Simulation summary

AsGa₂N (P4̄m2), at the lattice parameters of Ga₂NP / r²SCAN (remark: without LO-TO splitting) / maximum zone-center phonon frequency (no LO-TO splitting) 565 cm-1
Br₆GaRb₂Sc (R3̄) / WC (remark: doubtful) / harmonic mean of the directional hole effective masses 0.790 m_e
L12 CoPt₃, shear strain of +3.6% between the [110] and [001] directions / r²SCAN / magnetic moment per atom 0.77 Bohr magnetons per atom; vs observed: unstrained Co0.25Pt0.75 (Pm-3m): saturation moment per atom 0.7 μB
BiHMgSr (P4/nmm) / DD-r²SCANH / calculated E_gap 1.28 eV